Computed values

Y$_{2}$Sc$_{6}$O$_{3}$ (space group I4/mmm) by r2SCAN meta-GGA -> V/N 18.3 Å³/atom
Y4NiB2C3 (space group P4/nmm), no spin by r2SCAN meta-GGA -> ρ 5.16 g cm⁻³, cohesive energy (E$_{coh}$) 6.14 eV/atom, electronic density of states at the Fermi level N(E$_{F}$) 0.467 per eV per atom
niobium monoxide (space group Pm-3m) by DFT (PBEsol) -> total magnetic moment per atom 0.00 μB per atom
calcium silicon nitride (space group Ima2) by r²SCANh -> calculated band gap 3.38 eV [observed: CaSiN2 (orthorhombic, Pbca): optical gap 4.16 eV (approximate value, diffuse reflection spectrum)]
Ba$_{5}$Ge$_{3}$ (space group I4/mcm) by r2SCAN meta-GGA -> ρ 4.92 g cm⁻³, signed distance to the hull of all other phases (positive above) 24 meV atom⁻¹, cohesive energy (E$_{coh}$) 3.36 eV/atom, electronic density of states at the Fermi level N(E$_{F}$) 0.32 per eV per atom
RbSmS$_{2}$ (space group R-3m) by HSE06 hybrid DFT (remark: 4f levels left out) -> calculated direct band gap 3.64 eV
TaNbMoB$_{6}$ (space group P-6m2) by r2SCAN meta-GGA -> ρ 8.86 g cm⁻³, cohesive energy (E$_{coh}$) 6.93 eV/atom, electronic density of states at the Fermi level N(E$_{F}$) 0.32 per eV per atom
Na2La2Ti3O10 (space group I4/mmm) by r2SCAN meta-GGA -> bulk modulus B 146 GPa
NaV$_{7}$O$_{8}$ (space group Fm-3m) by r2SCAN meta-GGA -> ρ 5.34 g cm⁻³, cohesive energy (E$_{coh}$) 5.79 eV/atom, electronic density of states at the Fermi level N(E$_{F}$) 0.68 per eV per atom
EuBi$_{2}$O$_{4}$Cl (space group P4/mmm) by r²SCAN+rVV10 -> enthalpy of formation -2.10 eV/atom
NiCoF$_{6}$ (space group P2/c) by r²SCAN+U -> maximum magnetic moment on an individual atom 3.07 Bohr magnetons, J$_{s}$ 0.00 T, energetic preference for ferromagnetism over the lowest-lying alternative ordering -50 meV per magnetic atom
TiTa$_{2}$Tc (space group P4mm) by r²SCAN+rVV10 -> calculated band gap 0.00 eV
Li$_{3}$Co$_{5}$O$_{8}$ (space group R-3m) by r2SCAN meta-GGA -> enthalpy of formation -1.56 eV/atom
ScB2C2 (space group Pbam) by r2SCAN meta-GGA -> calculated band gap 0.00 eV
LaPdSn (space group Imm2) by r2SCAN meta-GGA -> G 30 GPa, Young modulus 80 GPa
LiCuGe (space group P4/nmm) by r2SCAN meta-GGA -> V/N 15.7 Å³/atom
La$_{2}$Mg$_{2}$Pd$_{9}$Al$_{6}$ (space group R-3m) by DFT (PBE) -> total magnetic moment per atom 0.00 μB per atom
PdSi$_{2}$Se$_{5}$ (space group Cm) by HSE06 hybrid DFT -> calculated band gap 1.67 eV
NaBC$_{2}$O$_{6}$ (space group C2) by r2SCAN meta-GGA -> enthalpy of formation -1.82 eV/atom
Rh$_{2}$Pd$_{3}$In$_{6}$ (space group P4/mmm) by DFT (PBE) -> enthalpy of formation -0.41 eV/atom
Mg$_{3}$Au (space group P4$_{2}$/mnm) by r2SCAN meta-GGA -> V/N 22.3 Å³/atom [observed: Mg3Au (P-3c1): volume 19.96 Å³/atom (diffraction)]
TaRhSb (space group F-43m) by r2SCAN meta-GGA -> maximum magnetic moment on an individual atom 0.49 Bohr magnetons, J$_{s}$ 0.16 T, absolute spin polarisation at the Fermi level 43 %, energetic preference for ferromagnetism over the lowest-lying alternative ordering 21.9 meV per magnetic atom
TiSiAs (space group I4/mmm) by r²SCAN+rVV10 -> enthalpy of formation -0.61 eV/atom
Na$_{5}$CuO$_{2}$Se (space group P4/mmm) by HSE06 hybrid DFT -> calculated direct band gap 3.22 eV